Calculated properties

- B2 ruthenium monoaluminide, (001) biaxial strain, ε∥ = +2%, ε⊥ = 0: MACE-MPA-0 (machine-learned potential) lowest optical-branch frequency at the BZ center (negative for an imaginary mode) 258.4 cm⁻¹
- zinc-blende HgSe [F-43m], -2.4% biaxial strain in the (111) plane: DFT (PBEsol) lowest optical-branch frequency at the BZ center (negative for an imaginary mode) 131.2 cm⁻¹
- rutile SnO2 [P42/mnm], +2.4% biaxial strain in the (110) plane, other dimensions held: DFT (PBEsol) lowest optical-branch frequency at the BZ center (negative for an imaginary mode) 128.8 cm⁻¹
- hcp elemental magnesium, biaxial ε∥ = +2%, (0001) plane: DFT (PBE) lowest optical-branch frequency at the BZ center (negative for an imaginary mode) 122.4 cm⁻¹
- copper aluminium ditelluride [R-3m, rhombohedral]: DFT (PBE) lowest optical-branch frequency at the BZ center (negative for an imaginary mode) 46.04 cm⁻¹
- CdGaAlSe4 [I-4]: r2SCAN meta-GGA lowest optical-branch frequency at the BZ center (negative for an imaginary mode) 64.78 cm⁻¹, ⟨ε∞⟩ 5.971, directionally averaged long-wavelength refractive index 2.444, birefringence Δn (ne − no) 0.005
- hafnium zirconate [P-4m2, tetragonal], biaxial ε∥ = +2.4%, (001) plane: DFT (PBE) lowest optical-branch frequency at the BZ center (negative for an imaginary mode) -62.86 cm⁻¹
- wurtzite SiGe [P63mc], -1.5% uniaxial strain along [1-100]: DFT (PBEsol) lowest optical-branch frequency at the BZ center (negative for an imaginary mode) 67.30 cm⁻¹
- Al1 In1 P2 [P3m1, trigonal]: DFT (PBEsol) lowest optical-branch frequency at the BZ center (negative for an imaginary mode) 71.94 cm⁻¹, ⟨ε∞⟩ 9.365, directionally averaged long-wavelength refractive index 3.060 [expt.: Al1 In1 P2 (alloy, F-43m): refractive index = 2.9251 (film, at 1735.21 nm, spectroscopic ellipsometry at 1.735 µm)]
- HfSSe [P21/m], -1.6% uniaxial strain along [001]: PBE+D3(BJ) lowest optical-branch frequency at the BZ center (negative for an imaginary mode) 60.61 cm⁻¹
- WMo [P4/mmm], on the lattice of WRu: RPBE lowest optical-branch frequency at the BZ center (negative for an imaginary mode) 141.8 cm⁻¹
- Al1 Co2 Ir1 [P4/mmm, tetragonal]: DFT (PBEsol) lowest optical-branch frequency at the BZ center (negative for an imaginary mode) 153.4 cm⁻¹
- As2 O9 Si3 [P63/m, hexagonal]: MACE-MPA-0+D3(BJ) (machine-learned potential) lowest optical-branch frequency at the BZ center (negative for an imaginary mode) 63.87 cm⁻¹
- zincblende cadmium(II) telluride, biaxial ε∥ = +3%, (111) plane: r2SCAN meta-GGA lowest optical-branch frequency at the BZ center (negative for an imaginary mode) 125.4 cm⁻¹
- Ag3 Ni3 Sn2 [Pmm2, orthorhombic]: MACE-MPA-0 (machine-learned potential) lowest optical-branch frequency at the BZ center (negative for an imaginary mode) 50.19 cm⁻¹
- SrGaSb [R3]: PET-OMAD-S (machine-learned potential) lowest optical-branch frequency at the BZ center (negative for an imaginary mode) 19.03 cm⁻¹